Simulation summary

With DFT-HSE06, we obtain for gamma-trigermanium tetranitride in Fd3̄m a calculated direct band gap of 3.51 eV.
Calculations on Ba2BiPuO6 in C2/m with DFT-r2SCAN yield a volume per atom of 17 Å^3/atom.
With DFT-r2SCAN, we obtain for NiS₂ (nickel disulphide) in Pnnm a maximum on-site magnetic moment of 1.28 μ_B, a volume magnetization μ_0M of 0.00 T and an energy by which FM order is favored over the best competing order of -133 meV per magnetic atom. Experimentally, NiS2 (Pa-3) has an ordered moment of 1.205 μB (for Ni, 1.5 K, time-of-flight neutron powder diffraction).
Calculations on Rh₂RuSTe in P4mm with DFT-r2SCAN yield a calculated band gap E_g of 0.0 eV.
With DFT-r2SCAN, we obtain for titanite-type CaO₅Si₂ in C2/c an E_form of -3.1 eV per atom. In the lab, CaO5Si2 (P-1) shows a formation enthalpy of -2483 kJ/mol (by high-temperature oxide melt calorimetry).
With HSE (33% exact exchange) defect energies with mass action, we obtain for CuGaSe₂:Li ([Li] = 10^18.8 cm⁻³, growth temperature 950 °C, anion share 1, Cu share 0.5) (remark: a lower limit) a log₁₀ solid solubility (cm⁻³) of 21.50.
With DFT-r2SCAN, we obtain for the (110) face of intermetallic ZrNi in Pm3̄m (non-spin-polarized) an E_vac − E_F of 3.7 eV.
Calculations on CaSn(BO3)2 in R-3 with r²SCAN+rVV10 yield an electron band mass of 0.71 m₀.
With r²SCAN+rVV10, we obtain for V2CN in R-3m a theoretical density of 6.05 g/cm3, an energy above the lowest-energy combination of other phases of 113 meV per atom, a cohesive energy (E_coh) of 6.51 eV per atom and a density of states at the Fermi energy of 0.44 per eV per atom.
With band alignment (HSE06, as a correction to r²SCAN), we obtain for the (110) face of Lu₂Si₂O₇ (lutetium disilicate) in C2/m (against: SiC) a CBO with respect to cubic SiC (HSE06) of 2.68 eV, a HSE06 valence band offset (hole barrier) from cubic SiC of 1.63 eV and a HSE06 minimum band offset with respect to cubic SiC of 1.63 eV.
With DFT-r2SCAN, we obtain for yttrium osmium boride (YOs₂B₂) in Fddd a net spin moment of 0.0 μB per atom.
With r²SCAN+rVV10, we obtain for lithium uranium oxide (Li₄UO₅) in I4/m a theoretical density of 5.86 g/cm3, an energy above the lowest-energy combination of other phases of -33 meV per atom and a cohesive energy (E_coh) of 5.41 eV per atom.